{"compound": "LiInS2", "space_group": "Pna21", "system": "on the r2SCAN structure", "method": "G0W0 from HSE06", "computed direct band gap [eV]": 4.11, "observed": "band gap = 3.56 eV (295 K, optical transmittance)"}
{"compound": "vaesite (nickel disulphide)", "method": "HSE06", "computed direct band gap [eV]": 2.53}
{"compound": "hexagonal Cs2W3O9(TeO3)", "space_group": "No. 173", "method": "r2SCAN0", "computed direct band gap [eV]": 5.12}
{"compound": "pyrite-type ruthenium(IV) sulfide", "method": "SCAN", "computed direct band gap [eV]": 1.27, "observed": "smallest direct gap = 1.85 eV"}
{"compound": "stannite-type copper cadmium tin selenide", "system": "using the r²SCAN-relaxed structure", "method": "PBEsol-1/2", "computed direct band gap [eV]": 0.53, "observed": "band gap = 0.89 eV"}
{"compound": "tetragonal Cu4O3", "space_group": "No. 141", "method": "r2SCAN", "computed direct band gap [eV]": 0.71, "observed": "Cu4O3 (paramelaconite, I41/amd): smallest direct gap = 1.37 eV (film, 300 K, UV-Vis-NIR transmission and reflectance)"}
{"compound": "orthorhombic NaGe3P3", "space_group": "No. 26", "system": "using the r²SCAN-relaxed structure", "method": "G0W0 from r2SCAN, plus r2SCAN's shift by spin-orbit coupling", "computed direct band gap [eV]": 2.28}
{"compound": "rhombohedral potassium metaborate", "space_group": "No. 167", "method": "rev-vdW-DF2", "computed direct band gap [eV]": 4.20}
{"compound": "orthorhombic strontium dihydride", "method": "BEEF-vdW", "computed direct band gap [eV]": 4.17}
{"compound": "orthorhombic gadolinium ferrite", "space_group": "No. 62", "method": "r2SCAN0", "computed direct band gap [eV]": 5.13, "observed": "band gap = 2.18 eV (powder, UV-vis diffuse reflectance)"}
{"compound": "monoclinic CsBiGeS4", "space_group": "No. 14", "method": "HSEsol", "computed direct band gap [eV]": 2.84}
{"compound": "tetragonal thallium monoselenide", "system": "structure relaxed with r2SCAN+rVV10", "method": "PBE0", "computed direct band gap [eV]": 1.67, "observed": "smallest direct gap = 1.05 eV (along c, polarised optical measurement)"}
{"compound": "Na3VB6O13", "space_group": "P212121", "method": "vdW-DF-cx", "computed direct band gap [eV]": 3.41}
{"compound": "cubic cesium hexaiodotellurate(IV)", "space_group": "No. 225", "method": "HSEsol", "computed direct band gap [eV]": 2.17}
{"compound": "orthorhombic CsNbB2O6", "space_group": "No. 31", "method": "PBE0", "computed direct band gap [eV]": 6.09}
{"compound": "tetragonal NaYTe4O10", "space_group": "No. 133", "system": "using the r²SCAN-relaxed structure", "method": "r2SCANh", "computed direct band gap [eV]": 4.45}